DFT results

[RPBE] ruthenium: min. optical phonon freq. at Γ (imag. as negative) = 186.6 cm-1
[PBEsol] tetragonal Pb₂TiZrO₆ (I4mm): min. optical phonon freq. at Γ (imag. as negative) = -25.20 cm-1, direction-averaged optical dielectric constant = 6.875, orientationally averaged refractive index in the long-wavelength limit = 2.622, Δn (n_e − n_o) = -0.062 [experimental value: PbZr0.5Ti0.5O3 (alloy, P4mm): refractive index = 2.54 (film, ellipsometry at 633 nm); PbZr0.5Ti0.5O3 (perovskite, P4mm): electronic permittivity = 5.64 (film, spectroscopic ellipsometry)]
[LDA] GeSi3 (Pmc21), +6.75% shear strain between [001] and [100]: min. optical phonon freq. at Γ (imag. as negative) = 73.57 cm-1
[PBEsol] O3-NaTiO₂: min. optical phonon freq. at Γ (imag. as negative) = 192.7 cm-1
[vdW-DF-cx] TaMo (Pm-3m), +1.5% biaxial strain in the (111) plane: min. optical phonon freq. at Γ (imag. as negative) = 222.2 cm-1
[LDA] cubic RuSi₂ (Fm-3m): min. optical phonon freq. at Γ (imag. as negative) = 267.1 cm-1
[PET-OMAD-S+D3(BJ) (machine-learned potential)] cubic Rb₃NaLi₄S₄ (P-43m): min. optical phonon freq. at Γ (imag. as negative) = -124.4 cm-1
[PBEsol] tetragonal YScN₂ (P4/mmm): min. optical phonon freq. at Γ (imag. as negative) = -123.5 cm-1
[SevenNet-0 (machine-learned potential)] HfSe (P-6m2), on the lattice of HfS: min. optical phonon freq. at Γ (imag. as negative) = 180.7 cm-1
[PW91] w-boron nitride, (0001) biaxial strain, ε = -2.25%: min. optical phonon freq. at Γ (imag. as negative) = 492.8 cm-1
[SevenNet-0 (machine-learned potential)] Mo3S4Se2, sheet: min. optical phonon freq. at Γ (imag. as negative) = 73.21 cm-1
[PET-OMat-S (machine-learned potential)] trigonal InBNP (P3m1): min. optical phonon freq. at Γ (imag. as negative) = 126.2 cm-1
[PBEsol] tetragonal NbIrCoAl (P4mm): min. optical phonon freq. at Γ (imag. as negative) = 138.5 cm-1
[SevenNet-0 (machine-learned potential)] tetragonal Pb₂ZrRuO₆ (P4/mmm): min. optical phonon freq. at Γ (imag. as negative) = -144.3 cm-1
[PBE] cubic boron arsenide, (001) biaxial strain, ε = -2.4%: min. optical phonon freq. at Γ (imag. as negative) = 703.7 cm-1
[MACE-MPA-0+D3(BJ) (machine-learned potential)] InGaN2 (P3m1): min. optical phonon freq. at Γ (imag. as negative) = 98.33 cm-1
[r2SCAN+D3(BJ)] trigonal In₄Se₃S (P3m1): min. optical phonon freq. at Γ (imag. as negative) = 20.12 cm-1
[PET-OMat-S (machine-learned potential)] rhombohedral RuPt₂NiSi₂ (R-3m): min. optical phonon freq. at Γ (imag. as negative) = 65.80 cm-1
[r2SCAN] hcp zirconium, (0001) biaxial strain, ε = -1.2%: min. optical phonon freq. at Γ (imag. as negative) = 86.58 cm-1
[MACE-MPA-0 (machine-learned potential)] AgBSi (P63/mmc) (remark: doubtful: it relaxed to a cell whose proportions differ from the given one's by over 8%): min. optical phonon freq. at Γ (imag. as negative) = -59.15 cm-1
[MACE-MPA-0 (machine-learned potential)] hexagonal CdCo₆Ge₆ (P6/mmm): min. optical phonon freq. at Γ (imag. as negative) = -47.84 cm-1
[PET-OMat-S (machine-learned potential)] trigonal CuNiSe₂ (P3m1): min. optical phonon freq. at Γ (imag. as negative) = 25.65 cm-1
[r2SCAN] delta-TiCu (P4/mmm), [100] axis strained uniaxially by +1.2%: min. optical phonon freq. at Γ (imag. as negative) = 203.2 cm-1
[GFN1-xTB (tight binding)] monoclinic SiGe (P2₁/m), (001) biaxial strain, ε = +2.4%: min. optical phonon freq. at Γ (imag. as negative) = 71.19 cm-1
[PET-OMat-S (machine-learned potential)] monoclinic Zr₂TaCo₃ (Cm): min. optical phonon freq. at Γ (imag. as negative) = 42.60 cm-1
[PET-OMAD-S (machine-learned potential)] monoclinic copper thiophosphate (Pm): min. optical phonon freq. at Γ (imag. as negative) = 53.86 cm-1
[PET-MAD-S 1.6 (machine-learned potential)] indium(I) bromide, sheet: min. optical phonon freq. at Γ (imag. as negative) = 22.55 cm-1
[EAM (force field)] orthorhombic PtPdCo₂ (Pmmm): min. optical phonon freq. at Γ (imag. as negative) = 87.43 cm-1
[r2SCAN] orthorhombic Mg₃SeTe₂ (Imm2): min. optical phonon freq. at Γ (imag. as negative) = 55.75 cm-1
[PBE+D3(BJ)] WS2 (P63/mmc), +2.4% biaxial strain in the (0001) plane: min. optical phonon freq. at Γ (imag. as negative) = 28.36 cm-1, direction-averaged optical dielectric constant = 11.94, orientationally averaged refractive index in the long-wavelength limit = 3.455 [experimental value: unstrained WS2 (3R, R3m): electronic permittivity = 6.8 (along c, 77 K, derived from reflectance at 0.83 um, liquid-nitrogen temperature); unstrained WS2 (P63/mmc): refractive index = 3.75 (at 1550 nm, in the basal plane, spectroscopic ellipsometry)]
[PBE+D3(BJ)] trigonal Al₄Se₃S (P3m1), [11-20] axis strained uniaxially by -0.5%: min. optical phonon freq. at Γ (imag. as negative) = 21.15 cm-1, direction-averaged optical dielectric constant = 6.566
[PBEsol] CsK (Pm-3m), -1% biaxial strain in the (001) plane (remark: doubtful: the differences between the cells may be largely numerical noise or rounding): min. optical phonon freq. at Γ (imag. as negative) = 52.73 cm-1